Computed values

Task: estimate the SCAN result for RuCoNi3Al5 intermetallic (No. 38).
Answer: calculated bandgap energy 0.0 eV

Q: What does DFT (PBEsol) give for a (0 1 0)-oriented surface of WMo intermetallic (No. 74) (8.9 Å film)?
A: The work function is 4.8 eV.

Q: What does PET-OMat-S (machine-learned potential) give for a (0 0 1)-oriented surface of rock-salt ScN (No. 225) (11.3 Å film)?
A: The γ_surf is 1.2 J m⁻².

Task: estimate the DFT-LDA result for a (1 1 0)-oriented surface of vanadium niobium nitride (VNbN2) (No. 36) (7.9 Å film).
Answer: density of states N(E) averaged over approximately E_F ± 0.2 eV 0.672 states/eV per atom

Task: estimate the r2SCAN+D3(BJ) result for the Bi_{Se} defect (next to 3 Sn) in tin zinc selenide (SnZnSe2) (No. 160) (1 in 14).
Answer: calculated largest eigenvalue gap in the neighborhood of the Fermi level 0.454 eV and calculated energy of the lowest unoccupied state relative to the highest occupied state 0.000 eV

Q: What does PET-OMat-S (machine-learned potential) give for a (10-10)-oriented surface of Ti4Al2CN (No. 164) (13.0 Å film)?
A: The γ_surf is 2.4 J m⁻².

Q: What does MACE-MPA-0 (machine-learned potential) give for lithium chloride (LiCl) (No. 186)?
A: The V/N is 22 A^3/atom.
In the lab, LiCl (Fm-3m) shows a volume of 17.00 Å³/atom (diffraction).

Task: estimate the DFT (PBEsol) result for TiTaGe2Si2 (No. 5).
Answer: length of lattice vector a 4.877 angstrom, cell length b 8.422 angstrom, unit-cell edge length c 4.984 angstrom, mass per unit volume 7.997 g cm⁻³, avg. NN distance r_NN 2.577 angstrom and angle β between the conventional lattice vectors a and c 119.2 °

Task: estimate the PBE+D3(BJ) result for a sheet of alpha-TiNI (Pmmn) (3 layers) (remark: doubtful: the k-mesh, or the interpolation on it, may be too coarse).
Answer: work function 5.3 eV

Q: What does DFT (PBEsol) give for the Ge_{Ru} defect in lanthanum scandium ruthenium oxide (LaSc2RuO6) (No. 146) (1 in 4)?
A: The length of lattice vector a is 5.422 angstrom, the unit-cell edge length c is 14.49 angstrom, the mean dopant-site bond length (CN = 6) is 1.944 angstrom and the change in average atomic volume is -0.489 %.

Q: What does MS2 give for a nanosheet of thallium hydride (TlH)?
A: The work function is 4.3 eV.

Task: estimate the PET-MAD-S 1.6 (machine-learned potential) result for BeTiCTe (No. 160).
Answer: V/N 16 A^3/atom

Q: What does MACE-MPA-0+D3(BJ) (machine-learned potential) give for Sn4S3O5 (No. 1)?
A: The G_Hill is 29.99 GPa, the aggregate Young's modulus Y (VRH) is 79.42 GPa, the largest normal-mode wavenumber at the simulation cell's Brillouin-zone center is 602.2 cm^-1, the enthalpy of mixing ΔH_mix from the Pbcn end members SnO2 and SnS2 is 165.0 meV/atom, the isotropic Poisson ratio (VRH) is 0.324 and the polycrystalline longitudinal sound velocity is 4.453 km/s.

Q: What does DFT (PBE) give for a (0 0 1)-oriented surface of monoclinic ZrO2 (5.2 Å film)?
A: The IP is 7.1 eV.

Task: estimate the DFT (PBE) result for a (1 0 0)-oriented surface of SnGeO4 (No. 113) (7.0 Å film).
Answer: γ_surf 0.9 J m⁻²

Task: estimate the DFT (PBE) result for Mn2CuAuIn8 intermetallic (No. 89) (remark: not the ground state).
Answer: mass per unit volume 8.355 g cm⁻³, avg. NN distance r_NN 2.813 angstrom, length of lattice vector a 6.821 angstrom, unit-cell edge length c 5.507 angstrom, average distance between Cu and its 10 nearest neighbours 2.825 angstrom and average distance between Au and its 10 nearest neighbours 2.912 angstrom